Sr3GaAs3 (Pnma): calculated and measured properties

Volume: calculated: r²SCAN+rVV10 28.38 Å³/atom | lab: 28.54 Å³/atom (200 K, diffraction)